According to DFT (r2SCAN), YMg$_{2}$Ge [P4/mmm, No. 123] has an atomic volume of 21.7 Å³ per atom.
According to r2SCAN+U, Rb$_{2}$LiNpCl$_{6}$ [C2/m, No. 12] has an atomic volume of 29.1 Å³ per atom.
According to DFT (r2SCAN), MnIr$_{6}$In$_{5}$ [Cmmm, No. 65] has an atomic volume of 16.3 Å³ per atom.
At the DFT (r2SCAN) level, CoSnS [P2$_{1}$/c, No. 14] shows an atomic volume of 16.5 Å³ per atom.
In experiments on DyPtGe (Pnma), the volume is 19.21 Å³/atom (diffraction). At the DFT (r2SCAN) level, DyPtGe [Pnma, No. 62] shows an atomic volume of 19.2 Å³ per atom.
According to DFT (r2SCAN), Mg$_{4}$Ir$_{2}$Au [I4/mmm, No. 139] has an atomic volume of 17.4 Å³ per atom.
At the r2SCAN+rVV10 level, Rb$_{2}$LiInAs$_{2}$ [Ibam, No. 72] shows an atomic volume of 28.5 Å³ per atom.
According to r2SCAN+rVV10, Y$_{6}$BiP$_{2}$Se$_{3}$ [C2/m, No. 12] has an atomic volume of 24.6 Å³ per atom.